Calculated properties

Formula & Space group & lab value & Method & Remark & Mean atomic volume [Å³ per atom] \\
\hline
cubic RhNi₃ & Pm3̄m, cubic & - & PBEsol & - & 11.3 \\
orthorhombic TiV₃In₂ & Amm2, orthorhombic & - & PET-OMat-S (machine-learned potential) & - & 16.9 \\
tetragonal ThAsS & P4/nmm, tetragonal & - & PET-OMat-S (machine-learned potential) & - & 22.5 \\
α-Cu₃V₂O₈ & - & volume 11.98 Å³/atom (diffraction) & PET-OMat-S (machine-learned potential) & - & 13.1 \\
monoclinic CdHg₆SeTeS₅ & Cm, monoclinic & - & HSE06 & - & 27.6 \\
monoclinic Mo₂N₃ & Cm, monoclinic & - & MACE-MPA-0 (machine-learned potential) & - & 11.2 \\
orthorhombic Sc₂SiGeO₇ & Imma, orthorhombic & - & SevenNet-l3i5 (machine-learned potential) & - & 9.9 \\
hexagonal MnCo₃Ni₃ & P6₃/m, hexagonal & - & MEAM (force field) & - & 11.2 \\
Hf3Zn2In & P4/mmm & - & PBEsol & - & 18.4 \\
rhombohedral Ni₃AuC & R3̄m, rhombohedral & - & SevenNet-0 (machine-learned potential) & - & 11.4 \\
tetragonal MnNb₅Ge₂ & P4̄m2, tetragonal & - & r2SCAN & doubtful: a missing or small moment may come from starting with too little spin, or none & 16.1 \\
hexagonal Sc₄GaGeC₂ & P6̄m2, hexagonal & - & MACE-MPA-0 (machine-learned potential) & - & 16.9 \\
Ti2CoGa3 & P63/mmc & - & PBEsol & - & 14.1 \\
monoclinic Ca₂RuCoSn₄ & Pm, monoclinic & - & MACE-MPA-0 (machine-learned potential) & - & 21.9 \\
orthorhombic Rh₂Sb & Pnma, orthorhombic & volume 15.89 Å³/atom (diffraction) & r²SCAN+D3(BJ)-ATM & - & 15.9 \\
monoclinic Cd₄Pt₄SiGe₃ & Pm, monoclinic & - & PBEsol & - & 17.2 \\